compound  symmetry  system  functional  remark  result  expt.
NaCrCl₃  Pnma, No. 62  -  r2SCAN+rVV10  -  average volume per atom 21 A^3/atom  -
BaReO₃N  P4₁, No. 76  -  DD-r2SCANH with spin-orbit coupling  -  calculated VBM–CBM gap 6.0 eV  -
TbMoO₄Cl  C2/m, No. 12  -  HSE06 hybrid DFT  4f levels left out  calculated Eg^dir 4.24 eV  -
potassium tetrathiophosphate  I4̄3m, No. 217  -  r2SCAN meta-GGA  -  formation energy per atom -1.1 eV/atom  -
CaIn₂As₂  P6₃/mmc, No. 194  -  r2SCAN meta-GGA  -  theoretical density 5.19 g/cm3; decomposition energy ΔEd (compound minus competing phases) -55 meV/atom; cohesive energy (E_coh) 3.31 eV/atom  -
ScMgGe  Pnma, No. 62  -  r2SCAN meta-GGA  -  bulk elastic modulus 76 GPa  -
lithium aluminum ditelluride  Cc, No. 9  -  DD-r2SCANH with spin-orbit coupling  -  Eg^dir − Eg (DD-r2SCANH) 0.05 eV  -
ZrV₂C₂  P2₁2₁2, No. 18  -  GGA-PBE  -  average volume per atom 12 A^3/atom  -
NdThOs₃Si₃  Pmmn, No. 59  -  r2SCAN meta-GGA  -  theoretical density 11.42 g/cm3; decomposition energy ΔEd (compound minus competing phases) 131 meV/atom; total DOS at the Fermi energy 0.50 per eV per atom  -
LuWN3  Pmn21  no spin  r2SCAN+rVV10  -  theoretical density 11.48 g/cm3; cohesive energy (E_coh) 6.71 eV/atom  -
Ir₃PSe₄  Cc, No. 9  -  HSE06+D3  -  calculated Eg^dir 1.28 eV; bandgap calculated with spin–orbit coupling (SOC) 0.98 eV; theoretical density 11.26 g/cm3; decomposition energy ΔEd (compound minus competing phases) 108 meV/atom  -
Gd₃Ag₂In  P3̄m1, No. 164  -  r2SCAN meta-GGA  -  net magnetization 3.8 μB per atom  -
BaPbTc₂O₆  Fm3̄m, No. 225  -  r2SCAN meta-GGA  -  theoretical density 8.20 g/cm3; decomposition energy ΔEd (compound minus competing phases) 7 meV/atom; cohesive energy (E_coh) 5.39 eV/atom  -
Mg₂HfTiO₆  R3, No. 146  -  r2SCAN meta-GGA  -  theoretical density 5.69 g/cm3; decomposition energy ΔEd (compound minus competing phases) 33 meV/atom; cohesive energy (E_coh) 6.47 eV/atom  -
AgFeOBr₂  C2/c, No. 15  -  r2SCAN+U+rVV10  -  net magnetization 0.0 μB per atom  -
NbVSe₄  P6̄m2, No. 187  -  r2SCAN meta-GGA  -  theoretical density 5.65 g/cm3; decomposition energy ΔEd (compound minus competing phases) 23 meV/atom; cohesive energy (E_coh) 4.45 eV/atom; total DOS at the Fermi energy 0.20 per eV per atom  -
Eu₂HfZrO₆  I4/m, No. 87  -  GGA-PBE  -  theoretical density 7.99 g/cm3; decomposition energy ΔEd (compound minus competing phases) 23 meV/atom; cohesive energy (E_coh) 6.78 eV/atom  -
NaMoSe₂  P1̄, No. 2  -  HSEsol  -  calculated VBM–CBM gap 1.2 eV  -
KTcAgH9  P-6m2  -  r2SCAN meta-GGA  -  theoretical density 3.48 g/cm3; decomposition energy ΔEd (compound minus competing phases) 46 meV/atom; cohesive energy (E_coh) 2.68 eV/atom  -
LiMnCrCl6  R3  -  r2SCAN meta-GGA  -  maximum local moment m_max 4.42 μ_B; μ0M 0.12 T; E(lowest non-FM order) − E(FM) -14.9 meV per magnetic atom  -
Eu₂AuAs  R3̄m, No. 166  -  GGA-PBE  -  maximum local moment m_max 6.70 μ_B; μ0M 1.36 T; magnitude of the spin polarization at the Fermi level 91 %; E(lowest non-FM order) − E(FM) 16 meV per magnetic atom  -
Ca3PbSe4  Pm-3m  -  r2SCAN+rVV10  -  formation energy per atom -1.9 eV/atom  -
CuV₃S₆  R3, No. 146  -  r2SCAN meta-GGA  -  net magnetization 0.4 μB per atom  -
NaCuMn₂O₆  Cmcm, No. 63  -  r2SCAN+rVV10  -  theoretical density 4.64 g/cm3; decomposition energy ΔEd (compound minus competing phases) 61 meV/atom; cohesive energy (E_coh) 4.61 eV/atom  -
ferric niobate  I4₁md, No. 109  -  HSE06 hybrid DFT  -  calculated Eg^dir 3.48 eV  FeNbO4 (alloy, Pbcn): band gap = 2.08 eV (photoelectrochemical spectral response)
AlRuO₄  I4₁md, No. 109  -  r2SCAN+rVV10  -  largest altermagnetic band splitting 0.80 eV; mean altermagnetic spin-splitting energy ⟨ΔE⟩ 0.185 eV  -
Sn3As2  P-3m1  -  r2SCAN meta-GGA  -  net magnetization 0.0 μB per atom  -
LiBC3  Cm  -  r2SCAN meta-GGA  -  net magnetization 0.0 μB per atom  -
tripotassium hexafluorocobaltate  I4/m, No. 87  -  r2SCAN+U  the magnetic order is undecided  maximum local moment m_max 3.15 μ_B; μ0M 0.00 T; E(lowest non-FM order) − E(FM) 0.0 meV per magnetic atom  -
Pa₂O₃Cl₄  C2/m, No. 12  -  r2SCAN+rVV10  -  average volume per atom 23 A^3/atom  -
orthorhombic copper germanium selenide  Imm2, No. 44  -  HSE06 hybrid DFT  -  average volume per atom 22 A^3/atom  Cu2GeSe3 (Cc): volume = 21.48 Å³/atom (293 K, diffraction)
LaYOSe2  P21/m  -  HSE06 hybrid DFT  -  calculated VBM–CBM gap 2.6 eV  -